Benchmark for Ni2Zn11 (I-43m)

Volume: calculated: DFT-PBEsol 13.02 Å³/atom; DFT-r2SCAN 13.17 Å³/atom | lab: 13.65 Å³/atom (diffraction)